Formula	Space group	System	Functional	Remark	Result	expt.
rhombohedral V2TiC2	R-3m, #166	-	DFT (LDA)	-	bulk modulus B 249 GPa	-
CsCl-type RhLu	-	(211) facet	DFT-r2SCAN	-	vacuum work function 3.27 eV	-
triclinic Al2Tl4SiTe2S5	P-1, #2	-	DFT-r2SCAN	-	magnetic moment 0.00 μB per atom	-
rhombohedral ordered Sn0.5Ge0.5Te	R3m, #160	-	the RPA on the rivals' mixture (on r2SCAN's orbitals)	-	ΔE_RPA relative to the competing phase mixture 28 meV per atom	-
orthorhombic Zn2BeP6	Pna21, #33	(100) facet	the study of adsorption in HSE06+D4 (starting from r2SCAN's structures)	-	E_ads of CO (HSE06+D4) -1.00 eV	-
tetragonal yttrium oxychloride	-	-	r2SCAN+rVV10	-	cell volume per atom 16.7 Å^3/atom	volume 16.75 Å³/atom (diffraction)
tetragonal Al10TaHf2NaSi	P4/nmm, #129	-	DFT-r2SCAN	-	bulk modulus B 92 GPa	-
Co32Si15B	Pm	-	DFT-r2SCAN	-	formation enthalpy -0.29 eV atom⁻¹	-
ZnBeTe2	Pna21	carriers: holes	DFT-HSE06	-	smallest principal hole effective mass (HSE06) 0.33 m_e; HSE06 hole effective mass along the heaviest direction 0.90 m_e; assured valence-band density of states effective mass at the HSE06 level 0.41 m_e; hole Fermi surface complexity factor (HSE06) 0.9; assured p-type complexity factor at the HSE06 level 0.9; HSE06 minimum direct VB1–VB2 splitting near the VBM 0.08 eV	-
LiF	Fm-3m	gap: HSE06, wavelength: 589, thickness: 500	r2SCAN+rVV10 with independent particles and HSE06's gap, where absorption reaches 1 per μm	-	photon energy at α = 1 × 10⁴ cm⁻¹ 11.79 eV	-
Au4Ti11N8	R-3m	(0001) surface	DFT-r2SCAN	on (0001), next to Au	r2SCAN dissociative adsorption energy of H2O (adjacent fragments) 1.11 eV	-
monoclinic VCrO5	P21/m, #11	-	r2SCAN+U+rVV10	-	cell volume per atom 11.0 Å^3/atom	-